Computed values

At the HSE06 level, Na2Pd2PtS4 (Immm) shows a calculated bandgap of 1.61 eV.

At the HSE06 level, cubic perovskite TlCdF₃ shows a calculated bandgap of 5.46 eV.

At the DD-r2SCANH with spin-orbit coupling level, Au1 C4 Rb3 (I4/mmm) shows a calculated bandgap of 4.77 eV.

At the r2SCAN level, Cs2GaAlH4 (Amm2) shows a calculated bandgap of 1.17 eV.

According to HSE06, Be1 Mo1 O4 (P6₃) has a calculated bandgap of 5.48 eV.

In experiments on Ag2 Ba1 S4 Si1 (I-42m), the band gap is 2.32 eV (powder, diffuse reflectance). At the HSE06 level, Ag2 Ba1 S4 Si1 (I222) shows a calculated bandgap of 1.94 eV.

According to r2SCANh, Be1 H6 Sr2 (Fm3̄m) has a calculated bandgap of 2.92 eV.

According to PBE, Mg1 Pt2 Y2 (P4/mbm) has a calculated bandgap of 0.00 eV.

According to r2SCAN+D4, C1 I2 Y2 (P3̄m1) has a calculated bandgap of 0.81 eV.

Measurements on Bi1 O4 Ta1 (phase not stated) find a band gap of 2.7 eV. According to HSE06, Bi1 O4 Ta1 (C2/c) has a calculated bandgap of 4.13 eV.

At the r2SCAN level, Fe3 Mg1 Ni3 P4 (P6̄m2) shows a calculated bandgap of 0.00 eV.

According to HSE06, half-Heusler NaMgP (F4̄3m) has a calculated bandgap of 2.33 eV.

According to HSE06, Ba4 O12 Si3 Ti1 (P1) has a calculated bandgap of 5.76 eV.

At the r2SCAN+rVV10 level, Ca1 Pt5 (P6/mmm) shows a calculated bandgap of 0.00 eV.

According to r2SCAN, B3 Be1 Si4 U2 (Pmm2) has a calculated bandgap of 0.00 eV.

At the HSE06 level, Be1 Ca2 N4 W1 (C2) shows a calculated bandgap of 3.84 eV.